Crystal & Symmetry & Case & Theory & Remark & Result & observed \\
\hline
tetragonal In$_{2}$TiFCl$_{4}$ & P4/mmm & - & DFT-HSE06 & - & E$_{form}$ -1.68 eV/atom & - \\
orthorhombic LaCoH$_{5}$ & Immm & at 6 GPa & DFT-PBEsol & - & density of electronic states g(E) within roughly 0.2 eV on either side of the Fermi level 0.110 states/eV per atom & - \\
tetragonal LaPt$_{2}$Pb$_{2}$ & P4/nmm & - & PET-OMAD-S (machine-learned potential) & - & cell volume per atom 24.5 Å³ per atom & - \\
rhombohedral Ta$_{7}$Cu$_{6}$ & R-3m & +1% biaxial strain in the (0001) plane & DFT-r2SCAN & - & (0001) out-of-plane strain -0.735 % & - \\
C12H16Cl2AuN4O2 & #2 & +1.6% isotropic strain within the (001) plane & rVV10 & - & strain energy per atom 0.356 meV atom⁻¹; average of the two in-plane principal stresses (tension taken as positive) 0.339 GPa & - \\
MoW2Al6 & C222 & at 6 GPa & PBEsol+SOC & - & density of electronic states g(E) within roughly 0.2 eV on either side of the Fermi level 0.648 states/eV per atom & - \\
L12 titanium trialuminide & - & +1.5% biaxial strain in the (001) plane & MACE-MPA-0 (machine-learned potential) & - & cell volume per atom 15.8 Å³ per atom & - \\
BaTiTe3 & P3m1 & - & DFT-r2SCAN & - & cell volume per atom 34.0 Å³ per atom & - \\
trigonal Pb$_{4}$TaNbO$_{9}$ & P3c1 & - & MACE-MPA-0 (machine-learned potential) & - & Voigt–Reuss–Hill shear modulus 17.84 GPa; Hill-averaged Young's modulus 47.42 GPa; C$_{11}$ 134.2 GPa; C$_{12}$ 92.74 GPa; C$_{13}$ 32.15 GPa; C$_{33}$ 25.38 GPa & - \\
monoclinic Ca$_{4}$H$_{6}$BrCl & C2/m & -1.5% uniaxial strain along [010] & optB88-vdW & - & calculated minimum vertical band gap 2.025 eV & - \\
cubic MgScIr$_{4}$ & F-43m & - & DFT-r2SCAN & - & a-axis lattice constant 7.336 Å; calculated density 14.10 g/cm³; mean nearest-neighbour (NN) spacing 2.741 Å; shortest bond length from Ir to its first coordination sphere 2.590 Å; largest Ir–ligand distance in the first coordination shell 2.597 Å & - \\
triclinic V$_{3}$Se$_{4}$ & P-1 & -1.5% uniaxial strain along [001] & DFT-PBEsol & - & cell volume per atom 16.9 Å³ per atom & unstrained V3Se4 (C2/m): volume = 18.24 Å³/atom (diffraction) \\
WTaMoNi5 & Cm & - & PET-OMat-S (machine-learned potential) & without LO-TO splitting & maximum zone-center phonon frequency (no LO-TO splitting) 261 cm^-1 & - \\
monoclinic Ag$_{2}$MnF$_{6}$ & C2/m & - & DFT-PBEsol & - & maximum spin magnetic moment on a single atom 2.554 μB & - \\
orthorhombic Au$_{6}$InSn & Cmmm & - & DFT-r2SCAN & - & cell volume per atom 19.2 Å³ per atom & - \\
triclinic C$_{5}$H$_{3}$BrN$_{2}$Te$_{2}$ & P1 & at 4 GPa & optB88-vdW & - & calculated minimum vertical band gap 1.106 eV & - \\